Simulation summary

crystal	space group	case	theory	remark	result	experiment
zinc-blende BP	F-43m	+2% uniaxial strain along [110], other dimensions held	r²SCAN	-	average nearest-neighbor distance 1.968 angstrom; shortest B–neighbor distance in the first coordination shell 1.968 angstrom; d_max from B to its first coordination shell 1.987 angstrom	-
TaNO	C2/m	-0.8% biaxial strain parallel to (001)	DD-r2SCANH	-	calculated bandgap energy 3.67 eV	unstrained TaNO (C2/m): band gap 2.03 eV (powder, optical)
ZrPt2S5Se	Cm	-	DFT-LDA	-	volume 20.0 Å³ per atom	-
SiSn	P63mc	-	HSE12	-	calculated bandgap energy 1.15 eV	-
NaAuSe2	C2/m	-	WC	-	near-Fermi-level density of states (DOS, window half-width ≈ 0.2 eV) 0.130 states/eV per atom	-
VCu	P4/mmm	-	optB86b-vdW	-	minimum optical phonon frequency ω_min at the Γ point (imaginary modes negative) 191.1 cm^-1	-
Na2LiSbS4	P-42m	-	optB86b-vdW	without LO-TO splitting	maximum zone-center phonon frequency (no LO-TO splitting) 412 cm^-1	-
Cr4N	Cmmm	-	SCAN+rVV10	-	near-Fermi-level density of states (DOS, window half-width ≈ 0.2 eV) 1.098 states/eV per atom	-
TaAsO5	P4/nmm	-3.6% uniaxial strain along [110], other dimensions held	GGA-PBEsol	-	minimum optical phonon frequency ω_min at the Γ point (imaginary modes negative) -115.3 cm^-1; mean electronic dielectric constant ε∞ 4.379; n∞ (orientational average) 2.093	-
YTi2Rh3	P4/mmm	-	HSE	doubtful	near-Fermi-level density of states (DOS, window half-width ≈ 0.2 eV) 0.273 states/eV per atom	-
CsNa2RhCl6	R-3	at 4 GPa	GGA-PBEsol	-	low-frequency dielectric constant 4.9	-
CsRbTl2Hg2S4	P2	+1% biaxial strain parallel to (001)	mTASK	-	calculated minimum vertical band gap 3.470 eV	-
CaAg2	Imma	+3% biaxial strain in the (010) plane	GGA-PBEsol	-	near-Fermi-level density of states (DOS, window half-width ≈ 0.2 eV) 0.363 states/eV per atom; ΔE vs. the undeformed cell 14.43 meV/atom; average of the two in-plane principal stresses (tension taken as positive) 3.374 GPa	-
BaPb3S4	Cmmm	-	DSH	-	calculated bandgap energy 1.44 eV	-
Pb6CdSTe6	R3m	-	MACE-MPA-0 (machine-learned potential)	-	heat of formation -0.42 eV atom⁻¹	-
Zr2RhGe	P21/m	-	GGA-PBEsol	-	volume 18.4 Å³ per atom	-